cubic HfSi5N8 in F-43m, cubic by GFN1-xTB (tight binding) -> incompressibility 207 GPa
orthorhombic Hf2NbGa in Cmcm, orthorhombic by PET-OMat-S (machine-learned potential) -> polycrystalline shear modulus in the Voigt-Reuss-Hill approximation 44.23 GPa, modulus of elasticity (Hill average) 118.3 GPa, ν (Hill average) 0.337, polycrystalline longitudinal sound velocity 4.007 km s⁻¹, transverse sound velocity v_t of the polycrystalline aggregate 1.986 km s⁻¹, θ_D^el 247.7 K
trigonal CdGeTeO6 in P312, trigonal by hybrid DFT (HSE06) -> calculated energy gap 3.74 eV
tetragonal ordered GaP0.4As0.2Sb0.4 in I-4m2, tetragonal by DFT (r2SCAN) -> strong-absorption onset (α = 10 μm⁻¹) 1.954 eV, optical reflectivity at a wavelength of 589 nm 38.23 %, refractive index at 589 nm 4.137, optical constant k at λ = 589 nm 0.633, refractive index at 193 nm 1.208, optical constant k at λ = 193 nm 2.605
cubic Cr3Co in Pm-3n, cubic by DFT (LDA) (remark: doubtful) -> V/N 10.6 Å^3/atom
triclinic Mg4CdHgSe6 in P1, triclinic by DFT (r2SCAN) -> m_e* 0.19 m_e
tetragonal ordered In0.2Al0.8P0.4As0.6 in I-4m2, tetragonal by hybrid DFT (HSE06) (remark: doubtful) -> m_e* 0.39 m_e
rhombohedral ordered Mg0.25Zn0.75S0.5Te0.5 in R3m, rhombohedral, lattice parameters set to CdZn3S2Te2 values by hybrid DFT (HSE06) -> calculated direct band gap 1.390 eV
Al2Cr2C3 in C2/m by DFT (r2SCAN) -> formation energy per atom 0.15 eV atom⁻¹
Ta3Ru3Pd2 in Pmmm, -2.25% biaxial strain in the (100) plane, other dimensions held by PET-OMat-S (machine-learned potential) -> strain energy 26.94 meV per atom, ⟨σ_∥⟩ (tension positive) -12.91 GPa
CH3SnNO in Pnma by r2SCANh+SOC -> calculated direct band gap 5.969 eV
TaW3S7Te in P3m1 by r2SCAN+D3(BJ) -> incompressibility 59 GPa
alpha-cobalt metal in P63/mmc, hexagonal, uniaxial strain ∥ [1-100]: -1.6% by PBEsol+DMFT -> calculated energy gap 0.00 eV [measured: unstrained Co (P63/mmc): band gap = 0 eV (a metal, no gap)]
tetragonal PdNi2Al in P4/mmm, tetragonal by PBEsol+SOC -> net spin moment 0.16 μ_B/atom
orthorhombic elemental chlorine (Cl) in Cmce, orthorhombic, pressurized to 6 GPa by rev-vdW-DF2 (remark: doubtful) -> orientationally averaged effective hole mass (harmonic average) 0.607 m_e
TiW2CrCo8 in P3m1 by DFT-PBEsol -> V/N 11.4 Å^3/atom
D0a MoNi3 by r2SCAN+rVV10 -> V/N 11.4 Å^3/atom [measured: volume = 11.90 Å³/atom (diffraction)]
scheelite-type barium tungsten oxide by HSE06+BSE -> exciton binding energy (lowest direct state) 2.078 eV, optical gap (lowest bright exciton) 4.647 eV, n(589 nm) with excitonic effects 1.919 [measured: refractive index = 1.84 (tetragonal, at 1064 nm)]
tetragonal Sr2HfNbO6 in P4/mmm, tetragonal by optB88-vdW -> formation energy per atom -3.50 eV atom⁻¹
orthorhombic IrPd2 in Pnma, orthorhombic by PET-OMat-S (machine-learned potential) (remark: without LO-TO splitting) -> highest phonon wavenumber at q = 0 (without LO–TO splitting) 215 cm-1
Mo4Rh8Co3Ni in Cm, +2% biaxial strain in the (010) plane by vdW-DF-C09 (remark: doubtful: the run may have ended in a false, metastable or unconverged electronic or spin state) -> degree of spin polarisation around E_F -1.63 %, max. atomic spin moment m_s 0.259 Bohr magnetons
tetragonal Ba3ZnP2O in P4/mmm, tetragonal by DFT (r2SCAN) -> formation energy per atom -1.43 eV atom⁻¹
MoRuCo in Amm2, +1% biaxial strain in the (001) plane, other dimensions held by DFT-PBEsol -> near-Fermi-level density of states (DOS, window half-width ≈ 0.2 eV) 1.035 states/eV per atom, strain energy 5.318 meV per atom, ⟨σ_∥⟩ (tension positive) 6.692 GPa
triclinic Mn5FePt2Ni8 in P-1, triclinic, -2% equibiaxial strain in (001) by HSEsol -> net spin moment 1.78 μ_B/atom
rhombohedral Pd3Au2Sn3 in R-3m, rhombohedral by PET-OMAD-S (machine-learned potential) -> V/N 18.1 Å^3/atom
y-YPS by hybrid DFT (HSE06) -> calculated energy gap 7.07 eV
tetragonal UIr2Si2 in P4/nmm, tetragonal by DFT-PBEsol (remark: not the ground state) -> optical reflectivity at a wavelength of 589 nm 55.98 %, refractive index at 589 nm 3.144, optical constant k at λ = 589 nm 3.376, refractive index at 193 nm 2.214, optical constant k at λ = 193 nm 2.032
monoclinic Mo4WAl in C2/m, monoclinic, +1% equibiaxial strain in (001) by EAM (force field) -> V/N 16.1 Å^3/atom
trigonal CoRh in P-3m1, trigonal by DFT-PBEsol -> near-Fermi-level density of states (DOS, window half-width ≈ 0.2 eV) 1.235 states/eV per atom, avg. Fermi velocity v_F 3.191 10⁵ m/s, degree of spin polarisation around E_F 12.53 %, max. atomic spin moment m_s 1.656 Bohr magnetons
orthorhombic yttrium monoaluminate, +2% equibiaxial strain in (100) by hybrid DFT (HSE06) -> calculated energy gap 7.15 eV
trigonal Ir5Al7 in P3m1, trigonal by SevenNet-0 (machine-learned potential) -> incompressibility 228 GPa
monoclinic Ag2CdSnSTe3 in Cm, monoclinic, 50% unlike-species pairs, Cm ordering by PET-OMat-S (machine-learned potential) -> incompressibility 38 GPa